Simulation summary

At the hybrid DFT (HSE06) level, cubic K2TeCl6 [Fm-3m] shows a calculated lowest direct bandgap of 3.42 eV. At the hybrid DFT (HSE06) level, CaMn2Bi2 [P-3m1] shows a calculated lowest direct bandgap of 1.15 eV. At the r2SCAN+U level, Ag2CuCoO4 [P2/m] shows a calculated lowest direct bandgap of 0.61 eV and a calculated E_g (with SOC) of 0.38 eV. At the hybrid DFT (HSE06) level, Ca2ScSbO6 [P21/c] shows a calculated lowest direct bandgap of 5.98 eV. When Lu2O3 (Ia-3) is measured, the band gap is 5.8 eV (cubic). According to hybrid DFT (HSE06), C-type lutetium oxide has a calculated lowest direct bandgap of 5.36 eV. Measurements on Sb2Se1.5Te1.5 (alloy) find an optical gap of 0.09 eV (optical properties). According to HSE06+D3, Sb4Te3Se3 [Cm] has a calculated lowest direct bandgap of 0.19 eV, a calculated E_g (with SOC) of 0.19 eV, a D_calc of 6.59 g/cc and an energy above the convex hull of competing phases of 5 meV per atom. Experimentally, Zn3V2O8 (Cmce) has a band gap of 2.96 eV (powder, UV-vis absorption edge with integrating sphere) and a density of 5000 kg/m³. According to r2SCANh, alpha-zinc orthovanadate has a calculated lowest direct bandgap of 4.12 eV, a D_calc of 4.94 g/cc and an energy above the convex hull of competing phases of 1 meV per atom. According to DFT (r2SCAN), LaTeCl [P4/nmm] has a calculated lowest direct bandgap of 0.98 eV. According to PBE0, ScGaO3 [P63cm] has a calculated lowest direct bandgap of 5.80 eV, a D_calc of 4.98 g/cc and an energy above the convex hull of competing phases of 3 meV per atom. According to hybrid DFT (HSE06), RaSn3O4 [P-62c] has a calculated lowest direct bandgap of 2.60 eV, a calculated E_g (with SOC) of 2.58 eV, a D_calc of 6.58 g/cc and an energy above the convex hull of competing phases of 12 meV per atom. As measured, KPO3 (phase not stated) has a density of 2.392 g/cm³. According to hybrid DFT (HSE06), KPO3 [P21/c] (no spin) has a calculated lowest direct bandgap of 6.88 eV and a D_calc of 2.30 g/cc. When LuVO4 (I41/amd) is measured, the band gap is 3.76 eV (optical absorption). At the hybrid DFT (HSE06) level, zircon-type LuVO4 [I41/amd] shows a calculated lowest direct bandgap of 4.48 eV. According to hybrid DFT (HSE06), Ca2Sb2O7 [Imma] has a calculated lowest direct bandgap of 4.08 eV. According to hybrid DFT (HSE06), In7Te10 [R32] has a calculated lowest direct bandgap of 1.74 eV and a calculated E_g (with SOC) of 1.59 eV. According to hybrid DFT (HSE06), Mg3ZnTe4 [P-43m] has a calculated lowest direct bandgap of 2.76 eV, a D_calc of 4.14 g/cc and an energy above the convex hull of competing phases of 12 meV per atom. At the hybrid DFT (HSE06) level, K2Mo2O7 (potassium dimolybdate) [P-1] shows a calculated lowest direct bandgap of 4.79 eV.